DFT results

Task: estimate the r2SCANh result for a Nb_Ga center in hexagonal YGaO3 (space group P63cm, No. 185) (1 in 6).
Answer: calculated width of the largest electronic gap close to E_F 2.112 eV and calculated energy of the lowest unoccupied state relative to the highest occupied state 2.097 eV

Q: What does DD-PBE0 give for a N_O center (next to 1 Zn) in Sr2ZnO3 (space group Immm, No. 71) (1 in 15)?
A: The calculated width of the largest electronic gap close to E_F is 2.714 eV, the calculated energy of the lowest unoccupied state relative to the highest occupied state is 2.714 eV, the net spin magnetic moment per cell is 1 μ_B and the maximum site-projected spin moment is 0.699 μ_B.

Task: estimate the PBEsol result for Cs substituting for Rb in Rb2AsH (space group Cmcm) (1 in 16).
Answer: calculated width of the largest electronic gap close to E_F 0.826 eV and calculated energy of the lowest unoccupied state relative to the highest occupied state 0.826 eV

Task: estimate the PBE0 result for a Nb_Zr center (next to 6 S) in Zr2Sn3S7Se3 (space group P1, No. 1) (1 in 4) (remark: doubtful).
Answer: calculated width of the largest electronic gap close to E_F 1.592 eV and calculated energy of the lowest unoccupied state relative to the highest occupied state 1.592 eV

Experiment gives undoped CuGaTe2 (chalcopyrite, I-42d) a band gap of 1.23 eV.
Q: What does HSE06 give for vanadium substituting for Cu in chalcopyrite CuGaTe2 (1 in 10) (remark: doubtful)?
A: The calculated width of the largest electronic gap close to E_F is 0.603 eV.

In the lab, undoped CuSiO3 (dehydrated dioptase, R-3) shows a band gap of 3.52 eV (powder, 300 K, UV-VIS reflectance).
Task: estimate the HSE06+D3(BJ) result for a C_O center (2-fold site) in CuSiO3 (space group Pmma, No. 51) (1 in 24) (remark: not the ground state; doubtful: the run may have ended in a false, metastable or unconverged electronic or spin state).
Answer: calculated width of the largest electronic gap close to E_F 1.536 eV, calculated energy of the lowest unoccupied state relative to the highest occupied state 1.165 eV, net spin magnetic moment per cell 8 μ_B and maximum site-projected spin moment 0.753 μ_B

Q: What does DSH give for a neutral Mg vacancy in MgGa2SnN4 (space group Pm) (32-atom cell)?
A: The calculated width of the largest electronic gap close to E_F is 1.286 eV, the calculated energy of the lowest unoccupied state relative to the highest occupied state is 1.286 eV, the net spin magnetic moment per cell is 2 μ_B and the maximum site-projected spin moment is 0.728 μ_B.

When ZnTiO3 (R-3) is measured, the band gap is 3.1 eV.
Task: estimate the HSE06 result for LiNbO3-type ZnTiO3 (space group R3c, No. 161).
Answer: calculated width of the largest electronic gap close to E_F 4.486 eV and calculated energy of the lowest unoccupied state relative to the highest occupied state 4.486 eV